First-principles data

Q: What does DFT (r2SCAN) give for Au3Cu (space group Pm-3m) (-1% biaxial strain parallel to (110))?
A: The mass density is 16.92 g cm⁻³, the avg. NN distance r_NN is 2.810 Å, the minimum distance from Cu to its nearest neighbors is 2.810 Å, the longest Cu–neighbour distance in the first coordination sphere is 2.877 Å and the lattice strain perpendicular to the (110) planes is 1.391 %.

Task: estimate the DFT (r2SCAN) result for Ca2Ir4CdSi3 (space group P-4m2).
Answer: mass density 9.869 g cm⁻³, avg. NN distance r_NN 2.561 Å, cell length a 4.149 Å, cell length c 10.22 Å and Cd-site bond length averaged over the 4 nearest neighbours 2.584 Å

Task: estimate the hybrid DFT (HSE06) result for LaAlF6 (space group Fm-3m) (-1% uniaxial strain along [110]).
Answer: mass density 3.283 g cm⁻³, avg. NN distance r_NN 1.873 Å, minimum distance from F to its nearest neighbors 1.808 Å, longest F–neighbour distance in the first coordination sphere 1.810 Å and ⟨ε_⊥⟩ 0.401 %

Task: estimate the DFT (r2SCAN) result for NbZrCoSi2 (space group C2/m).
Answer: mass density 6.647 g cm⁻³, avg. NN distance r_NN 2.416 Å, cell length a 9.943 Å, b-axis lattice constant 3.704 Å, cell length c 9.215 Å and conventional unit-cell parameter β 118.2 degrees

Task: estimate the hybrid DFT (HSE06) result for Cd6SeTe5 (space group P3m1).
Answer: mass density 5.608 g cm⁻³, avg. NN distance r_NN 2.795 Å, cell length a 4.593 Å, cell length c 22.55 Å and Se-site bond length averaged over the 4 nearest neighbours 2.730 Å

Task: estimate the DFT-PBEsol result for calcium dicarbide-II.
Answer: mass density 2.283 g cm⁻³, avg. NN distance r_NN 1.685 Å, cell length a 6.521 Å, b-axis lattice constant 4.081 Å, cell length c 7.291 Å and conventional unit-cell parameter β 106.0 degrees
Experimentally, CaC2 (C2/c) has a density of 2.17 g/cm³ (II, X-ray density) and a = 6.6, b = 4.19, c = 7.31 Å (83 K, on the paper's own axes).

Q: What does DFT-PBEsol give for Heusler MnCo2Si (space group Fm-3m) (+0.8% biaxial strain parallel to (001))?
A: The mass density is 7.711 g cm⁻³, the avg. NN distance r_NN is 2.413 Å, the minimum distance from Si to its nearest neighbors is 2.413 Å, the longest Si–neighbour distance in the first coordination sphere is 2.413 Å and the lattice strain perpendicular to the (001) planes is -0.900 %.

Q: What does DFT-PBEsol give for WSb2 (space group Pnnm)?
A: The mass density is 10.50 g cm⁻³, the avg. NN distance r_NN is 2.742 Å, the cell length a is 6.448 Å, the b-axis lattice constant is 6.997 Å, the cell length c is 2.997 Å and the W-site bond length averaged over the 6 nearest neighbours is 2.756 Å.

Q: What does DFT (r2SCAN) give for Pb2SeTe (space group P4/mmm)?
A: The mass density is 7.976 g cm⁻³, the avg. NN distance r_NN is 3.185 Å, the cell length a is 4.505 Å, the cell length c is 6.370 Å and the Pb-site bond length averaged over the 6 nearest neighbours is 3.185 Å.

Task: estimate the DFT (r2SCAN) result for PbGe4Se5 (space group Immm).
Answer: mass density 6.240 g cm⁻³, avg. NN distance r_NN 2.781 Å, cell length a 4.036 Å, b-axis lattice constant 5.762 Å, cell length c 20.43 Å and Pb-site bond length averaged over the 6 nearest neighbours 2.988 Å

Q: What does DFT-PBEsol give for CuCdZn5O7 (space group R3m)?
A: The mass density is 5.936 g cm⁻³, the avg. NN distance r_NN is 1.983 Å, the cell length a is 3.245 Å, the cell length c is 56.59 Å and the Cu-site bond length averaged over the 4 nearest neighbours is 1.956 Å.

Q: What does DFT (r2SCAN) give for RuCuZn2 (space group P42/mmc)?
A: The mass density is 9.399 g cm⁻³, the avg. NN distance r_NN is 2.557 Å, the cell length a is 6.088 Å and the cell length c is 5.632 Å.